Calculations on trigonal Cs3Sb2Br9 (space group P-3m1) with DFT (PBEsol) yield a V/N of 37 Å³/atom. In the lab, Cs3Sb2Br9 (P-3m1) shows a volume of 37.80 Å³/atom (diffraction).

Calculations on GeSi3 (space group P3m1) with PBE0@PBE yield a calculated smallest direct gap of 1.996 eV.

With DFT (r2SCAN), we obtain for a substitutional Zn impurity at the Al site in AlScInYO6 (space group R3, rhombohedral) (on 1 of 4 sublattice sites) a total spin moment m_s of the cell of 1 μ_B and a largest atomic spin magnetic moment of 0.136 μ_B.

With DFT (PBEsol), we obtain for Bi substituting for Sn in SnSi3C2Ge2 (space group R3m) (1 in 4) an a-axis length of 3.635 Å, a unit cell dimension c of 36.15 Å, a ⟨d⟩ from the doped site to its 3 NNs of 2.333 Å and a relative change in volume per atom of 1.906 %.

With DFT (LDA), we obtain for the (001) face-centered cubic Ru surface (5.6 Å thick) a density of states within about 0.2 eV of the Fermi energy of 1.645 states/eV per atom.

With RPBE, we obtain for the (100) InNiAg surface (space group I4mm, tetragonal) (7.9 Å thick) a density of states within about 0.2 eV of the Fermi energy of 0.626 states/eV per atom.

With r2SCAN+D3(BJ), we obtain for the (0001) surface of Rh2O3 (space group R-3c) (14.0 Å film) an E_vac − E_VBM of 5.1 eV.

Calculations on the (001) orthorhombic PtSi surface (6.0 Å thick) with PET-OMat-S (machine-learned potential) yield a surface energy σ of 1.2 J m-2.